PBEsol run on monoclinic GeSiO4 (space group C2), +1.5% uniaxial strain along [100], other dimensions held finished: calculated minimum direct band gap = 4.267 eV
PBEsol run on CaPbTi2O6 (space group Pmm2), on the lattice of CaPbZr2O6 finished: calculated minimum direct band gap = 2.067 eV
optB88-vdW run on BaInO2I (space group Cmcm) finished: calculated minimum direct band gap = 2.489 eV
HSE06@PBE run on tetragonal ZnSn3O4 (zinc tin oxide) (space group I4mm) finished: calculated minimum direct band gap = 2.607 eV
vdW-DF-cx run on orthorhombic GaAlB2N4 (space group Amm2), +1% uniaxial strain along [100] finished: calculated minimum direct band gap = 3.222 eV
HSE06@PBE run on cotunnite (lead(II) chloride) finished: calculated minimum direct band gap = 5.004 eV; vs expt.: band gap = 4.86 eV (orthorhombic, 5 K, from n=1 and n=2 excitons, assumed hydrogenic, exciton series)
LDA run on Fe2P-type barium chloride finished: calculated minimum direct band gap = 4.287 eV
GLLB-SC run on MgPbO2 (magnesium lead oxide), two-dimensional crystal, +2% biaxial strain in its plane finished: calculated minimum direct band gap = 3.999 eV
r2SCANh run on monoclinic LiSb3O8 (space group P21/c), at 9 GPa finished: calculated minimum direct band gap = 3.032 eV
HSE06 run on hexagonal MoSnS4 (molybdenum tin sulfide) (space group P-6m2) finished: calculated minimum direct band gap = 1.651 eV
HSE06@PBE run on CdZnSiGeO6 (space group R3) finished: calculated minimum direct band gap = 4.161 eV
r2SCAN run on ideal β-cristobalite germania finished: calculated minimum direct band gap = 3.398 eV; vs expt.: GeO2 (rutile, P42/mnm): band gap = 4.68 eV
HSE06@PBE run on orthorhombic AlTaO4 (aluminium tantalate) (space group Cmmm), +1.8% shear strain between [100] and [001] finished: calculated minimum direct band gap = 3.741 eV
PBE run on tetragonal Cs2PdCl4 (cesium tetrachloropalladate(II)) (space group P4/mmm), on the lattice of Tl2PdCl4 finished: calculated minimum direct band gap = 1.558 eV
PBEsol run on rhombohedral MgS2 (magnesium sulfide) (space group R-3m), +1.5% shear strain between [0001] and [1-100] finished: calculated minimum direct band gap = 1.028 eV
GW (G₀W₀@PBE) run on Li5PS4Cl2 (space group Amm2), +0.75% uniaxial strain along [010] finished: calculated minimum direct band gap = 4.781 eV
r2SCAN run on TlI (space group Fm-3m) finished: calculated minimum direct band gap = 2.471 eV; vs expt.: TlI (Cmcm): band gap = 2.8 eV
PBEsol run on trigonal Hf2SnO6 (hafnium tin oxide) (space group P-3m1) finished: calculated minimum direct band gap = 3.071 eV
HSE06 run on rhombohedral ScF3 (scandium trifluoride) (space group R-3c) finished: calculated minimum direct band gap = 8.655 eV
PBEsol run on rhombohedral LaBiAl2O6 (lanthanum bismuth aluminum oxide) (space group R32), at 7.5 GPa finished: calculated minimum direct band gap = 2.960 eV
LDA run on cubic PTO, at 8 GPa finished: calculated minimum direct band gap = 1.516 eV
r2SCAN run on Al5P2As3 (space group R3m), -0.5% biaxial strain in the (0001) plane finished: calculated minimum direct band gap = 2.715 eV
HSE06 run on ilmenite-type manganese metagermanate (space group R-3), -2.4% uniaxial strain along [0001] finished: calculated minimum direct band gap = 3.548 eV, largest local magnetic moment (spin contribution) = 4.563 Bohr magnetons; vs expt.: unstrained MnGeO3 (R-3): ordered moment = 4.6 μB (for Mn, 4.2 K, time-of-flight neutron powder diffraction)
PBEsol+D3(BJ) run on hexagonal CsBa2PBr2 (space group P-6m2) finished: calculated minimum direct band gap = 1.265 eV